monoclinic cesium vanadium sulfide (Cs4V2S5) (No. 8)
functional: HSE06
largest spin moment on one atom: 1.593 μB

rhombohedral nickel stannate (NiSnO3) (No. 148)
functional: PBE+U
largest spin moment on one atom: 1.790 μB

TlFeZrF7 (Cmcm)
functional: r2SCAN
largest spin moment on one atom: 3.730 μB

orthorhombic potassium iron nickel fluoride (K2FeNiF6) (No. 55)
functional: PBE+U
largest spin moment on one atom: 3.760 μB

monoclinic calcium manganese oxide (Ca3MnO4) (No. 12)
functional: r2SCAN
largest spin moment on one atom: 4.515 μB

tetragonal Mn2La2O3Se2 (No. 139), uniaxially strained by -3% along [100], zero transverse strain
functional: LDA
largest spin moment on one atom: 4.430 μB
measured: unstrained Mn2La2O3Se2 (I4/mmm): ordered moment = 4.147 μB (for Mn, 6 K, neutron powder diffraction)

tetragonal barium chromium sulfide (BaCrS2) (No. 129)
functional: r2SCAN
largest spin moment on one atom: 3.630 μB

Cs2MoNaF6 (Fm-3m), +2.4% biaxial strain in the (111) plane, other dimensions held
functional: PBE
largest spin moment on one atom: 1.719 μB
energy relative to the unstrained cell: 4.801 meV/atom
mean in-plane stress, positive in tension: 1.649 GPa

Li2CoGeO4 (P2/m), +2% uniaxial strain along [010]
functional: PBE
largest spin moment on one atom: 2.548 μB
energy relative to the unstrained cell: 2.884 meV/atom
uniaxial stress, positive in tension: 5.042 GPa

trigonal europium cadmium antimonide (EuCd2Sb2) (No. 164), at 6 GPa
functional: PBEsol+U
largest spin moment on one atom: 6.743 μB

orthorhombic FeRb2Ge2O6 (No. 20)
functional: r2SCAN
largest spin moment on one atom: 3.590 μB

orthorhombic NiRbSiO4 (No. 33)
functional: r2SCAN
largest spin moment on one atom: 2.000 μB

orthorhombic Pt-Ni-Al compound Pt3NiAl2 (No. 51)
functional: PBE
largest spin moment on one atom: 0.000 μB

hexagonal CoZr2AsP (No. 194)
functional: PBE
largest spin moment on one atom: 0.480 μB

monoclinic tantalum molybdenum oxide (TaMoO4) (No. 14)
functional: PBE
largest spin moment on one atom: 2.353 μB

cubic cobalt aluminum fluoride (Co3AlF12) (No. 229)
functional: r2SCAN
largest spin moment on one atom: 3.300 μB